Task: estimate the MACE-MPA-0 (machine-learned potential) result for NbNiAl₂ (I4̄m2, #119) ((001) biaxial strain, ε = -1.5%) (remark: without LO-TO splitting).
Answer: highest optical phonon frequency at Γ 382 1/cm

Q: What does GGA-PBEsol give for Mo5Cr2 (Fmmm)?
A: The computed band-gap energy is 0.00 eV.

Q: What does GGA-PBEsol give for PbWO5 (Amm2)?
A: The D_calc is 7.429 g/cm^3, the avg. NN distance r_NN is 1.935 angstrom, the unit cell dimension a is 3.815 angstrom, the cell length b is 3.787 angstrom, the cell length c is 14.57 angstrom and the average of the 5 shortest interatomic distances from the Pb site is 2.152 angstrom.

Q: What does LDA give for cubic perovskite BaPbO₃?
A: The bulk modulus B is 128 GPa.

Task: estimate the MACE-MPA-0 (machine-learned potential) result for Mg₂Zn₃O₅ (Cm, #8).
Answer: shear modulus (VRH average) 44.03 GPa, polycrystalline Young's modulus (Hill) 118.1 GPa, ν_VRH 0.341, longitudinal wave speed c_L in a polycrystal 6.454 km/s, transverse sound velocity v_t of the polycrystalline aggregate 3.170 km/s and Debye temperature from elastic constants 459.0 K

Q: What does r2SCAN+D3(BJ) give for t-Se?
A: The volume is 27.0 Å3/atom.
As measured, it has a volume of 27.26 Å³/atom (diffraction).

Q: What does LDA give for Sn₄Se₅S₃ (Cm, #8) ([001] axis strained by +4.5%, remaining dimensions unchanged) (remark: doubtful)?
A: The conduction-band effective mass is 0.41 mₑ.

Q: What does PW91 give for Mg₂AsH (P4/mmm, #123)?
A: The elastic stiffness coefficient c33 is 153.9 GPa, the elastic stiffness coefficient c44 is 24.26 GPa, the ν_VRH is 0.232, the longitudinal wave speed c_L in a polycrystal is 5.951 km/s, the transverse sound velocity v_t of the polycrystalline aggregate is 3.514 km/s and the Debye temperature from elastic constants is 455.7 K.